[GFN1-xTB (tight binding)] GeSi3 (space group P-4m2), -1% equibiaxial strain in (100) (remark: without LO-TO splitting): top zone-centre optical mode = 451 cm^-1 [experiment: Si0.75Ge0.25 (diamond-type random alloy, Fd-3m): highest zone-centre phonon 502 cm⁻¹ (film, 300 K, Raman scattering)]
[B3LYP] scandium gallium oxide (ScGaO3) (space group P63/mmc), [0001] axis strained uniaxially by +2%: computed energy band gap = 4.93 eV
[EAM (force field)] Co-Ni-Cu compound CoNi2Cu (space group R3m), +2.4% strain along [11-20], no Poisson relaxation: strain energy E_s = 5.167 meV per atom, uniaxial stress (+ tensile, − compressive) = 5.825 GPa
[DFT (PBEsol)] Sc3Si2Cl (space group P-3m1): mean atomic volume = 19.7 Å³ per atom
[DFT (PBE)] vanadium molybdenum nitride (VMoN2) (space group P-3m1): mean atomic volume = 9.4 Å³ per atom
[PBE+D3(BJ)] W2SeTe3 (space group P3m1), at 4.5 GPa (remark: without LO-TO splitting): top zone-centre optical mode = 283 cm^-1
[HSE06@PBE] Ga3TeS2, sheet: conduction band minimum below the vacuum level = 3.70 eV
[DFT (PBE)] tin lead telluride (Sn2PbTe3) (space group P-3m1): mean atomic volume = 33.5 Å³ per atom
[GFN1-xTB (tight binding)] TiSi4C5 (space group Imm2) (remark: doubtful): CBM effective mass = 4.35 m_e
[DFT (LDA)] cubic SrRuO3 (space group Pm-3m) (remark: doubtful): mean atomic volume = 11.6 Å³ per atom [experiment: SrRuO3 (Pnma): volume 12.08 Å³/atom (diffraction)]
[MACE-MPA-0 (machine-learned potential)] indium gallium selenide (In3GaSe4) (space group Cmmm) (remark: without LO-TO splitting): top zone-centre optical mode = 127 cm^-1
[rev-vdW-DF2] SnReS2Se2 (space group P3m1): ΔE_f = -0.20 eV per atom
[DFT (LDA)] AlGaB2N4 (space group Amm2), [001] axis strained uniaxially by +1%: m_h* (harmonic average over directions) = 0.629 m_e
[DFT (LDA)] α-titanium, +2.4% equibiaxial strain in (0001): frequency of the lowest Γ-point optical mode (negative values denote imaginary frequencies) = 123.5 cm^-1
[DFT (LDA)] cobalt nickel silicide (Co2Ni3Si10) (space group I4/mmm): computed energy band gap = 0.00 eV
[DFT (r2SCAN)] Pb5GeSi2 (space group Cm): ΔE_f = 0.33 eV per atom
[HSE06+D3(BJ)] lanthanum yttrium aluminum oxide (LaYAl2O6) (space group I-42m), external pressure of 1.5 GPa: computed smallest direct gap = 5.160 eV
[DFT (PBEsol)] hexagonal manganese antimonide, lattice parameters set to MnBi values: computed energy band gap = 0.00 eV
[PBEsol+D3(BJ)] In4TeSeS2, atomically thin sheet (remark: doubtful): VBM depth below vacuum = 5.68 eV
[MACE-MPA-0 (machine-learned potential)] PrMn2Ge2C (space group P4/mmm) (remark: without LO-TO splitting): top zone-centre optical mode = 453 cm^-1
[MACE-MPA-0 (machine-learned potential)] Pb2ZrHfO6 (space group P4/mmm) (remark: without LO-TO splitting): top zone-centre optical mode = 768 cm^-1
[DFT (PBE)] In2AlSb3 (space group P3m1), -1% uniaxial strain along [11-20]: mean atomic volume = 34.6 Å³ per atom
[DFT (PBEsol)] Zn2SSe (space group Cm): CBM effective mass = 0.13 m_e
[DFT (PBE)] TiSi (titanium monosilicide) (space group Cmmm), [001] axis strained uniaxially by -1.6%: mean atomic volume = 14.6 Å³ per atom